DFT results

Q: What does r²SCAN+U give for BaMn2Ru4O11 (C2/c, #15)?
A: The d(log moment)/d(log volume) is 0.94 and the hydrostatic bulk modulus is 158 GPa.

Task: estimate the r²SCAN shifted to the HSE06 gap result for K2NaPuF6 (P21/c, #14).
Answer: n(0) 1.44, high-frequency relative permittivity 2.06, n(589 nm) 1.44, birefringence Δn at long wavelengths 0.013, double refraction for 589 nm light 0.014 and Abbe number Vd 78

Task: estimate the r2SCAN result for BaCe2AgS5 (I4/mcm, #140).
Answer: theoretical band gap 0.21 eV

Task: estimate the r²SCAN+rVV10 result for C15H8OCl4 (P1, #1).
Answer: average volume per atom 11.9 Å3/atom
As measured, it has a volume of 12.71 Å³/atom (296 K, diffraction).

Q: What does r²SCAN+U give for Na5Co3F14 (P21/c, #14)?
A: The μ_0M_s is 0.17 T.
Measurements on Na5Co3F14 (chiolite, P4/mnc) find a saturation moment per atom of 0.141 μB (4.2 K).

Task: estimate the r²SCAN + spin-orbit coupling result for K3ZrS3 (C2/m).
Answer: SOC-induced valence-band spin splitting 0.00 meV, coefficient α of the SOC-induced valence-band spin splitting 0.00 eV Å, energy separation of the spin-split conduction bands 0.00 meV and coefficient α of the linear-in-k spin splitting in the conduction band 0.00 eV Å

Task: estimate the r2SCAN result for Ba2Au7Sn (P-4m2, #115).
Answer: volume-normalized absorption cross section of a small nanosphere in water (400–700 nm) 27 μm²/μm³ and volume-normalized absorption cross section of a small nanosphere in water (700–1350 nm) 5.8 μm²/μm³

Q: What does r2SCAN give for La2CoCu (P21/m, #11)?
A: The magnitude of e²qQ/h at the Cu site is 33.0 MHz and the highest NQR transition frequency for Cu is 16.5 MHz.

Q: What does HSE06 give for NaMn3(CO3)4 (R32, #155)?
A: The theoretical band gap is 0.00 eV.

Task: estimate the r2SCAN result for Pt6AuAl (P4/mmm, #123).
Answer: average QTAIM charge of Pt -0.38 e, average QTAIM charge of Au 0.03 e and average QTAIM charge of Al 2.25 e

Q: What does r2SCAN give for NaNb4(PO4)6 (R-3, #148)?
A: The E above hull is 13 meV/atom, the atomisation energy per atom is 5.87 eV per atom and the calculated density is 3.26 g/cm3.

Q: What does r²SCAN+rVV10 give for C38H30S2 (P-1, #2)?
A: The theoretical dE_g^dir/d ln V is 0.52 eV and the hydrostatic bulk modulus is 11.2 GPa.